DFT results

| Formula | Symmetry | Functional | Volume per atom [Å^3/atom] | experiment |
|---|---|---|---|---|
| Ga23Ge2As12P11 | P3m1 | hybrid DFT (HSE06) | 21.8 | - |
| orthorhombic Fe<sub>2</sub>TaN<sub>3</sub> | No. 36 | DFT (r2SCAN) | 11.8 | - |
| tetragonal V<sub>5</sub>B<sub>6</sub> | No. 141 | revTPSS | 8.6 | - |
| rhombohedral Sc<sub>2</sub>O<sub>3</sub> | No. 166 | DFT (r2SCAN) | 13.1 | Sc2O3 (Ia-3): volume 11.89 Å³/atom (296 K, diffraction) |
| triclinic Ca<sub>7</sub>Mn<sub>8</sub>Si<sub>17</sub>O<sub>48</sub> | No. 1 | r²SCAN+U | 11.6 | - |
| tetragonal RbNi<sub>12</sub>CuZn<sub>9</sub>Sb<sub>2</sub> | No. 99 | DFT (r2SCAN) | 14.1 | - |
| monoclinic ordered Li<sub>4</sub>GeTe<sub>0.5</sub>Se<sub>3.5</sub> | No. 6 | r²SCAN+rVV10 | 23.1 | - |
| cubic MgV<sub>3</sub>Ru<sub>4</sub> | No. 229 | DFT (r2SCAN) | 13.5 | - |